First-principles data

Crystal	Symmetry	System	Theory	Remark	Calculated band gap [eV]	observed
AlSr₂BaO	P4/mmm	-	SOGGA	-	0.00	-
Be₄CdS₂Se₃	Imm2	-	HSE06	-	3.15	-
HgZn4Se3Te2	R3m	-	LDA	-	0.00	-
PtHf₂Se₃Te₃	Cm	-3% strain along the [010] axis, no transverse cell relaxation	vdW-DF-C09	doubtful: the gap is so narrow that the bands may be crossed or inverted	0.12	-
ordered Ga₀.₅Al₀.₅Se₀.₅S₀.₅	P3m1	-1% isotropic strain within the (0001) plane	GW (G0W0@r2SCAN)	-	2.51	-
hcp Ni	-	[11̄00]–[112̄0] shear strain: +1.5%	MGGAC	-	0.00	unstrained Ni (Fm-3m): band gap = 0 eV (a metal, no gap)
AlGa₂N₃	P3m1	pressurized to 5 GPa	GW (G0W0@HSE06)	-	4.40	AlGa2N3 (alloy, P63mc): band gap = 4.09 eV (film, photoluminescence peak)
Ag3TiF7	R3m	+2% uniaxial strain along [11-20]	rev-vdW-DF2	-	1.44	-
MgCdHgZnS4	Pm	-	PBEsol	-	1.16	-
La2Au	Pnnm	on the lattice of La2Ir	HSE06	-	0.00	-
CmCo₂	Fd3̄m	lattice adopted from CmPt2	optB86b-vdW	-	0.00	-
ordered Cs₂AgTa₀.₅Nb₀.₅Se₄	F222	-	HSE06	-	2.76	-
ordered Ba₀.₅Sr₀.₅Mg₂InGa	Amm2	-	MS-B86bl	-	0.00	-
Ga₃SeS	P2/m	-	optB88-vdW	-	0.00	-
AlInMgO₄	Imma	-	SCAN0	-	5.43	-
LaBaNO	R3m	+1% isotropic strain within the (101̄0) plane	PBEsol	-	0.93	-
VLiO₃	Cm	-	B3PW91	-	4.53	VLiO3 (C2/c): band gap = 3.1 eV (powder, 295 K, diffuse reflectance)
ordered Sr₀.₅Ca₀.₅Mn₂P₂	Cmmm	-	PBEsol	-	0.00	-
Pb₃Lu₆O₂	I4/mmm	constrained to the La₆Pb₃O₂ lattice	HSE06	-	0.00	-
wolframite-type MoNiO₄	P2/c	(010) biaxial strain, ε∥ = +2%, ε⊥ = 0	PBEsol	not the ground state	0.20	unstrained MoNiO4 (P2/c): band gap = 1.7 eV (polycrystal, 295 K, optical reflectance edge)
VTlCs₂Se₄	I4̄2m	-	HSE06	-	2.58	-
InGaAl2N4	P-42m	+2% biaxial strain in the (001) plane	DSH	-	3.42	-
ZrBa₂Li₂S₅	C2/m	-0.5% isotropic strain within the (001) plane	evGW0@r2SCAN	-	2.49	-
h-BN	P63/mmc	+2.4% uniaxial strain along [1-100]	evGW0@r2SCAN	-	5.95	unstrained BN (h-BN, P63/mmc): band gap = 6.1 eV